Simulation summary

| crystal | space group | method | atomic volume [A^3/atom] | lab value |
|---|---|---|---|---|
| AlGaH4N2 | P3m1 | r2SCAN+D4 | 9.9 | - |
| NaLuF4 (sodium lutetium tetrafluoride) | I4/mcm | r²SCAN | 12.7 | - |
| HoMo6Se6S2 | R-3 | r2SCAN+rVV10 | 19.6 | - |
| AlBiO3 | P4mm | GGA-PBEsol | 11.7 | - |
| Tl2SnF6 | P-3m1 | r2SCAN+rVV10 | 16.3 | - |
| GeNa2Se4Zn | Pc | r2SCAN+rVV10 | 24.9 | - |
| ThSe2 | P21/m | rev-vdW-DF2 | 29.1 | ThSe2 (Pnma): volume = 25.41 Å³/atom (diffraction) |
| NZr6 | P-31m | r²SCAN | 20.7 | - |
| B4CaNb | P6/mmm | GGA-PBEsol | 10.3 | - |
| AlF4Hg | P-1 | r²SCAN | 14.9 | - |
| AlS3Y | Ama2 | r2SCAN+rVV10 | 25.3 | - |
| BeCo2Sc | Fm-3m | r²SCAN | 11.7 | - |
| FO7Ta3 | Amm2 | r2SCAN+rVV10 | 14.2 | - |
| CaErMg2 | Fm-3m | r²SCAN | 28.6 | - |
| C2SiZr3 | P63/mmc | r²SCAN | 15.2 | - |
| Mg7H10F4 | C2/m | HSE06 | 15.7 | - |